According to HSE, an ultrathin sheet of FeClI (remark: doubtful: this k-mesh is coarse for a metal) has a WF of 5.48 eV.
At the GGA-PBEsol level, CoPt2Fe (Pmmm) shows an electronic DOS in a window of about ±0.2 eV centered on the Fermi energy of 1.023 states/eV per atom, an average Fermi velocity of 3.051 10⁵ m/s, a spin polarization ratio near the Fermi energy of -59.59 % and a maximum site-projected spin moment of 2.908 Bohr magnetons.
According to MACE-MPA-0 (machine-learned potential), Ni3SO6 (R3) (remark: not the ground state) has an average volume per atom of 9.4 Å³/atom.
At the GGA-PBE level, AlB2-type CrB2 (remark: not the ground state) shows an electronic DOS in a window of about ±0.2 eV centered on the Fermi energy of 0.855 states/eV per atom, an average Fermi velocity of 2.714 10⁵ m/s, a spin polarization ratio near the Fermi energy of 57.52 % and a maximum site-projected spin moment of 0.547 Bohr magnetons. In the lab, it shows an ordered moment of 0.5 μB (hexagonal C32 (AlB2-type), single crystal, for Cr, neutron scattering).